TiAuIn2 (P4/mmm), -1.2% uniaxial strain along [001]
functional: hybrid DFT (HSE06)
remark: without LO-TO splitting
maximum zone-center phonon frequency (no LO-TO splitting): 233 cm⁻¹

Al$_{3}$GaP$_{2}$Sb$_{2}$ (Cm, monoclinic)
functional: hybrid DFT (HSE06)
calculated VBM–CBM gap: 1.23 eV

Al$_{3}$PAsSb (C222, orthorhombic), -1% uniaxial deformation along [010]
functional: GW (G₀W₀@r2SCAN)
calculated lowest direct band-gap energy E$_{dir}$: 1.800 eV

Sn$_{3}$HfO$_{8}$ (P2, monoclinic)
functional: MACE-MPA-0 (machine-learned potential)
formation energy referenced to the Pbcn phases of SnO$_{2}$ and HfO$_{2}$: 19.41 meV/atom

Sn$_{3}$Ca$_{4}$As$_{5}$ (Cm, monoclinic)
functional: BEEF-vdW
cell volume per atom: 25.9 A^3/atom

GaBrCl$_{2}$ (P1, triclinic), keeping the InBrCl$_{2}$ lattice
functional: GLLB-SC
calculated VBM–CBM gap: 4.48 eV

NaGeN (P6$_{3}$mc, hexagonal)
functional: r2SCANh
calculated lowest direct band-gap energy E$_{dir}$: 3.075 eV

HfS$_{2}$ (P2$_{1}$/c, monoclinic)
functional: DFT (PBEsol)
cell volume per atom: 19.5 A^3/atom

YLuNb2O8 (C2)
functional: MACE-MPA-0 (machine-learned potential)
heat of formation: -3.28 eV atom⁻¹

ZnCdSi$_{2}$P$_{4}$ (I$\bar{4}$, tetragonal)
functional: rVV10
calculated lowest direct band-gap energy E$_{dir}$: 1.509 eV

ZnPt2Si2 (C2/m)
functional: AM05
electronic density of states near the Fermi level (within about 0.2 eV): 0.284 states/eV per atom

Sn$_{2}$SSe$_{2}$Te (P3m1, trigonal)
functional: hybrid DFT (HSE06)
electronic density of states near the Fermi level (within about 0.2 eV): 0.131 states/eV per atom

IrNaS$_{2}$ (P$\bar{3}$m1, trigonal)
functional: DFT (PBEsol)
heat of formation: -0.74 eV atom⁻¹

HfAuAl (F-43m)
functional: SCAN
heat of formation: -0.81 eV atom⁻¹

LuInV2O8 (I-4)
functional: r2SCAN+D3(BJ)-ATM
cell volume per atom: 11.1 A^3/atom

chalcopyrite ZnGeP2 (I-42d)
functional: vdW-DF2
cell volume per atom: 22.1 A^3/atom
experiment: volume 20.05 Å³/atom (diffraction)

hexagonal Pd2Ge (P-62m), -2% biaxial strain in the (0001) plane
functional: MS-B86bl
cell volume per atom: 14.7 A^3/atom

Ta$_{3}$ZrGe$_{2}$ (I4mm, tetragonal)
functional: hybrid DFT (HSE06)
electronic density of states near the Fermi level (within about 0.2 eV): 0.267 states/eV per atom

Nb3WO6 (R3)
functional: DFT (PBEsol)
remark: doubtful: the cell is unstable against strain in DFT
elastic stiffness constant C$_{11}$: 260.9 GPa
elastic stiffness constant C$_{12}$: 270.2 GPa
elastic stiffness constant C$_{13}$: 207.6 GPa
elastic stiffness constant C$_{33}$: 480.6 GPa
elastic stiffness constant C$_{44}$: 82.74 GPa

Rh$_{2}$Ru$_{4}$WTa (C2/m, monoclinic)
functional: PET-MAD-S 1.6 (machine-learned potential)
bulk elastic modulus: 259 GPa

ZnMgPb$_{3}$Te$_{5}$ (R3m, rhombohedral)
functional: DFT (PBEsol)
remark: without LO-TO splitting
maximum zone-center phonon frequency (no LO-TO splitting): 209 cm⁻¹

Co$_{2}$CdP$_{2}$ (I4/mmm, tetragonal)
functional: r2SCAN+rVV10
heat of formation: -0.28 eV atom⁻¹

NiGaLa$_{2}$O$_{6}$ (R$\bar{3}$, rhombohedral)
functional: hybrid DFT (HSE06)
total magnetic moment per atom: 0.10 μB per atom

B2PAs (P-4m2)
functional: GFN1-xTB (tight binding)
cell volume per atom: 12.5 A^3/atom